{"formula": "BiSbV3", "sg": "R-3m, #166", "case": "+1% biaxial strain in the (0001) plane, other dimensions held", "xc": "MS2", "density of states N(E) averaged over approximately E_F ± 0.2 eV [states/eV per atom]": 0.975}
{"formula": "GeTi", "sg": "F-43m, #216", "xc": "MACE-MPA-0 (machine-learned potential)", "volume per atom [A^3/atom]": 26}
{"formula": "fluorite-type NiSi2", "case": "-0.75% biaxial strain in the (001) plane", "xc": "DFT-PBE", "density ρ [g/cm^3]": 4.743, "mean NN distance [Å]": 2.355, "smallest first-neighbour distance of silicon [Å]": 2.355, "d_max from Si to its first coordination shell [Å]": 2.355, "strain perpendicular to the (001) plane [%]": 1.168, "measured": "unstrained NiSi2 (Fm-3m): density 4.83 g/cm³"}
{"formula": "MoN4Ti4V3", "sg": "Pmm2, #25", "xc": "PET-MAD-S 1.6 (machine-learned potential)", "volume per atom [A^3/atom]": 12}
{"formula": "AlBiO3", "sg": "P6_3/mmc, #194", "case": "on the lattice of YAlO3", "xc": "DFT (r2SCAN)", "mean NN distance [Å]": 1.899, "average distance from the Bi site to its 6 nearest neighbors [Å]": 2.279}
{"formula": "ordered FeSe0.5Te0.5", "sg": "P-6m2, #187", "xc": "DFT (r2SCAN)", "remark": "doubtful: it includes the strain energy of another functional's geometry", "formation energy [eV atom⁻¹]": 0.0}
{"formula": "C5Si3Ti2", "sg": "P3m1, #156", "case": "+2.4% uniaxial strain along [1-100], other dimensions held", "xc": "HSE03", "calculated band gap [eV]": 1.5}
{"formula": "SeV", "sg": "Cmcm, #63", "case": "+3% biaxial strain in the (001) plane", "xc": "PBE+U", "highest spin magnetic moment among all atomic sites [Bohr magnetons]": 2.597}
{"formula": "4H-CSi", "case": "+2% uniaxial strain along [0001]", "xc": "GFN1-xTB (tight binding)", "average electron effective mass [m0]": 0.53, "measured": "unstrained CSi (4H, P63mc): electron mass 0.36 m_e (conductivity)"}
{"formula": "ordered In0.25Al0.75As", "sg": "P-4m2, #115", "case": "on the lattice of GaAl3As4", "xc": "GW (G0W0 from PBE)", "calculated minimum direct energy gap [eV]": 1.881}
{"formula": "Br4PdRb2", "sg": "P4/mmm, #123", "case": "on the lattice of K2PdBr4", "xc": "DFT-PBEsol", "remark": "without LO-TO splitting", "ω_max(Γ) [cm^-1]": 258}
{"formula": "GeO8Si2Sn", "sg": "Pm, #6", "case": "at 2.5 GPa", "xc": "MACE-MPA-0 (machine-learned potential)", "volume per atom [A^3/atom]": 9}
{"formula": "Br3CdCl3Cs2Sn", "sg": "Pmmm, #47", "xc": "DFT-PBEsol", "volume per atom [A^3/atom]": 33}
{"formula": "Ge3Si5", "sg": "Cmm2", "xc": "DFT-PBEsol", "volume per atom [A^3/atom]": 21}
{"formula": "BN2Sc", "sg": "C2/m, #12", "case": "-2.4% biaxial strain in the (001) plane", "xc": "DFT-PBE", "d_max from N to its first coordination shell [Å]": 1.532, "strain perpendicular to the (001) plane [%]": 2.968}
{"formula": "As2Cu3Ni", "sg": "P-4m2, #115", "xc": "DFT (LDA)", "density of states N(E) averaged over approximately E_F ± 0.2 eV [states/eV per atom]": 0.388}
{"formula": "Al3NV", "sg": "Pm-3m, #221", "case": "on the lattice of VFe3N", "xc": "LAK", "density of states N(E) averaged over approximately E_F ± 0.2 eV [states/eV per atom]": 0.613, "near-E_F spin polarization [%]": -99.15, "highest spin magnetic moment among all atomic sites [Bohr magnetons]": 0.956}
{"formula": "F8Na3Ti", "sg": "Cmcm, #63", "xc": "DFT-PBE", "density ρ [g/cm^3]": 2.479, "mean NN distance [Å]": 2.017, "unit-cell edge length a [Å]": 7.318, "unit-cell parameter b [Å]": 14.13, "c-axis length [Å]": 6.967, "average distance from the Ti site to its 6 nearest neighbors [Å]": 1.894}
{"formula": "MoSe2TaTe2", "sg": "P-6m2, #187", "case": "-1.2% uniaxial strain along [1-100]", "xc": "rev-vdW-DF2", "density of states N(E) averaged over approximately E_F ± 0.2 eV [states/eV per atom]": 0.582, "total energy per atom referenced to zero strain [meV/atom]": 1.219, "uniaxial tensile stress (negative in compression) [GPa]": -1.362}
{"formula": "LiCd5O3F5", "sg": "R3m", "xc": "SevenNet-l3i5+D3(BJ) (machine-learned potential)", "second-order elastic constant C44 [GPa]": 17.79, "Poisson's ratio (Hill)": 0.373, "longitudinal sound velocity v_l (polycrystalline) [km/s]": 4.156, "v_t (polycrystal) [km/s]": 1.870, "Debye characteristic temperature from elastic data [K]": 252.9}
{"formula": "fluorite O2Zr", "xc": "GW (G0W0 from PBEsol)", "calculated minimum direct energy gap [eV]": 5.183, "measured": "O2Zr (monoclinic, P21/c): smallest direct gap 5.3 eV (electron energy loss spectroscopy)"}
{"formula": "CdZn3S2Se2", "sg": "P3m1", "xc": "DFT-PBEsol", "m_h* (harmonic average over directions) [m0]": 0.283}
{"formula": "BiCuS2", "sg": "P4/mmm, #123", "case": "on the lattice of NaBiS2", "xc": "DFT-PBE", "calculated band gap [eV]": 0.0, "measured": "unstrained BiCuS2 (Pnma): band gap 1.65 eV (approximate value)"}
{"formula": "N8Nb7Zr", "sg": "Pmmm, #47", "xc": "DFT-PBEsol", "formation energy [eV atom⁻¹]": -1.3}
{"formula": "IrPtSi2", "sg": "P2_1/m, #11", "case": "+1.5% biaxial strain in the (100) plane, other dimensions held", "xc": "RPBE", "density of states N(E) averaged over approximately E_F ± 0.2 eV [states/eV per atom]": 0.139}
{"formula": "zinc-blende AlP", "sg": "F-43m", "xc": "DFT (LDA)", "volume per atom [A^3/atom]": 20}
{"formula": "GeNi6SiTa", "sg": "P-6, #174", "xc": "DFT-PBEsol", "formation energy [eV atom⁻¹]": -0.3}
{"formula": "As2Ga4NP", "sg": "I-4, #82", "case": "+1% biaxial strain in the (001) plane", "xc": "PET-OMAD-S (machine-learned potential)", "total energy per atom referenced to zero strain [meV/atom]": 1.497, "direction-averaged in-plane stress σ_ip (positive for tension) [GPa]": 1.268}
{"formula": "O3SrTi", "sg": "P4mm, #99", "xc": "DFT-PBE", "calculated minimum direct energy gap [eV]": 2.388, "measured": "O3SrTi (cubic perovskite, Pm-3m): smallest direct gap 3.75 eV"}
{"formula": "O6Si2Sn", "sg": "C2, #5", "xc": "WC", "remark": "doubtful", "m_h* (harmonic average over directions) [m0]": 3.133}
{"formula": "HfO6Pb2Zr", "sg": "R3m, #160", "case": "+1.6% uniaxial strain along [0001], other dimensions held", "xc": "GLLB-SC", "m_h* (harmonic average over directions) [m0]": 1.063}
{"formula": "HgPbSSe", "sg": "R3m, #160", "xc": "DFT-PBEsol", "remark": "without LO-TO splitting", "ω_max(Γ) [cm^-1]": 197}